Simulation summary

Within DFT (r2SCAN), Ga9 Ni2 Sc3 in Immm is found to have an E_form of -0.54 eV per atom.
KNb3O8 in P21/c was studied in hybrid DFT (HSE06), where its E_form equals -2.67 eV per atom.
Al1 Li4 Sr1 in P6/mmm was studied in DFT (r2SCAN), where its E_form equals -0.05 eV per atom.
Within r2SCAN0, Ba2 O8 Sn3 in P21/m is found to have an E_form of -2.12 eV per atom.
Hf3 Sn1 in Cmcm (without spin polarization) was studied in DFT (r2SCAN), where its E_form equals -0.25 eV per atom.
Within r2SCAN+rVV10, Bi5 Hg2 In1 in Cm is found to have an E_form of 0.10 eV per atom.
Within DFT (r2SCAN), Ag1 In1 Zr6 in Fm-3m is found to have an E_form of -0.14 eV per atom.
B4 Os1 Ti3 in Amm2 was studied in DFT-PBEsol, where its E_form equals -0.82 eV per atom.
In2 Te1 in P-3m1 was studied in HSE06+D3, where its E_form equals -0.21 eV per atom. In the lab, In2 Te1 (phase not stated) shows a formation enthalpy of -19.1 kcal/mol (298 K).
As3 Ga1 In2 in I-4m2 was studied in DFT (r2SCAN), where its E_form equals -0.39 eV per atom.
wurtzite ZnSe in P63mc was studied in DFT (r2SCAN), where its E_form equals -0.85 eV per atom. Measurements on ZnSe (F-43m) find a formation enthalpy of -160 kJ/mol (298 K, thermochemical tables).
Within DFT (r2SCAN), P2 Pr1 Pt8 in C2/m is found to have an E_form of -0.71 eV per atom.